DFT results

[PET-OMAD-S (machine-learned potential)] Au2PdSn4 (R-3m): volume = 22 Å³/atom
[PBEsol] RbAg2AuS2 (C2/m), C2/m chemical order, 67% hetero-pairs: volume = 27 Å³/atom
[HSE06] distorted-rutile niobium dioxide (I41/a): volume = 12 Å³/atom; vs observed: volume 11.68 Å³/atom (diffraction)
[PBEsol] LiNaBi2Te4 (Imma), Imma chemical order, 46% hetero-pairs: energy relative to the P2/m order = 0.106 meV/atom
[PBEsol] Au3AgIn3Sb2 (I-4m2), (110) plane strained biaxially by -2% (remark: doubtful): energy relative to the unstrained cell = 3.743 meV/atom
[HSE06] NaCuS (Cmcm): calculated band gap = 1.5 eV
[PET-MAD-S 1.6 (machine-learned potential)] Ti4InPbN2 (P-6m2): elastic constant C44 = 59.13 GPa, Poisson's ratio (Hill average) = 0.266, longitudinal speed of sound in a polycrystal = 5.102 km/s, transverse speed of sound in a polycrystal = 2.881 km/s, elastic Debye temperature = 387.9 K
[GFN1-xTB (tight binding)] Ru7Co (Fm-3m), (001) biaxial strain, ε∥ = +1.6%, ε⊥ = 0: energy relative to the unstrained cell = 11.79 meV/atom, mean in-plane stress, positive in tension = 7.149 GPa
[r2SCAN+D3(BJ)] In2SbAsS6Se2 (P1) (remark: doubtful: it includes the strain energy of another functional's geometry): energy of formation = -0.4 eV/atom
[HSE06] CuHg2AlTe4 (Pmn21), -2% uniaxial strain along [100]: calculated band gap = 0.9 eV
[LDA] TaNb3P8 (P1), (001) plane strained biaxially by +3.6%: calculated band gap = 0.0 eV
[r2SCAN+rVV10] Pd2S3 (R-3m): density = 5.920 g/cm³, mean distance to the nearest neighbour = 2.363 Å, lattice constant a = 3.574 Å, lattice constant c = 47.01 Å, mean distance from the S site to its 3 nearest neighbours = 2.369 Å
[HSE06] Ca2AuZn2 (Immm): calculated band gap = 0.0 eV
[LDA] WV2S4Se2 (P3m1): density of states within about 0.2 eV of the Fermi level = 0.517 states/eV per atom, spin polarisation near the Fermi level = -32.89 %, largest spin moment on one atom = 0.713 μB
[SevenNet-l3i5+D3(BJ) (machine-learned potential)] Zn3Pb2S4Se (I-4m2): lowest optical phonon at the zone centre (negative if imaginary) = -43.64 cm⁻¹
[r²SCAN] Zr5S4 (I4/m), at 5 GPa: density of states within about 0.2 eV of the Fermi level = 0.635 states/eV per atom
[PBEsol] CeOF (P4/nmm): spin polarisation near the Fermi level = 92.40 %, largest spin moment on one atom = 0.790 μB
[PET-OMat-S (machine-learned potential)] MgTaRu2 (Fm-3m): energy of formation = -0.3 eV/atom
[r²SCAN] SrCo2Ga5 (Immm): elastic Debye temperature = 323.7 K
[HSE06] Zr2Sn (P4/nmm), on the lattice of Zr2Ge: density of states within about 0.2 eV of the Fermi level = 0.480 states/eV per atom
[BEEF-vdW] silicon monoselenide (F-43m): energy of formation = 0.5 eV/atom
[mBEEF] AgCuHgGeSe4 (Ama2) (remark: doubtful: it includes the strain energy of another functional's geometry): energy of formation = -0.1 eV/atom
[TASK] Ti2Sn3S5Se5 (Cm): mean electron mass = 1.07 m_e
[PBEsol] Rh2Cu3 (R-3m): energy of formation = 0.0 eV/atom